{"formula": "cubic perovskite KMgF3", "case": "under biaxial strain of +0.5% in the (110) plane", "xc": "RPBE", "remark": "without LO-TO splitting", "top zone-centre optical mode [cm⁻¹]": 375, "measured": "unstrained KMgF3 (Pm-3m): highest zone-centre phonon 456.7 cm⁻¹ (single crystal, infrared reflectivity at room temperature)"}
{"formula": "LaBiSc2O6", "sg": "R32", "xc": "MACE-MPA-0 (machine-learned potential)", "remark": "without LO-TO splitting", "top zone-centre optical mode [cm⁻¹]": 647}
{"formula": "rocksalt RbCl", "sg": "Fm-3m", "case": "at p = 0.5 GPa", "xc": "DFT (PBE)", "remark": "without LO-TO splitting", "top zone-centre optical mode [cm⁻¹]": 111, "measured": "RbCl (Fm-3m): highest zone-centre phonon 118 cm⁻¹ (film, far-infrared transmission)"}
{"formula": "Cr3TaCN3", "sg": "P3m1", "case": "ε_[0001] = +1.6%, uniaxial", "xc": "PET-MAD-S 1.6 (machine-learned potential)", "remark": "without LO-TO splitting", "top zone-centre optical mode [cm⁻¹]": 706}
{"formula": "Na2MgSn", "sg": "P63/mmc", "case": "+1.5% biaxial strain in the (0001) plane", "xc": "DFT (PBEsol)", "remark": "without LO-TO splitting", "top zone-centre optical mode [cm⁻¹]": 208}
{"formula": "L12 TiNi3", "sg": "Pm-3m", "xc": "PET-OMat-S (machine-learned potential)", "remark": "without LO-TO splitting", "top zone-centre optical mode [cm⁻¹]": 271}
{"formula": "B4P3N", "sg": "P-43m", "xc": "DFT-LDA", "remark": "without LO-TO splitting", "top zone-centre optical mode [cm⁻¹]": 886}
{"formula": "fluorite-type CoSi2", "sg": "Fm-3m", "xc": "DFT (PBEsol)", "remark": "without LO-TO splitting", "top zone-centre optical mode [cm⁻¹]": 345}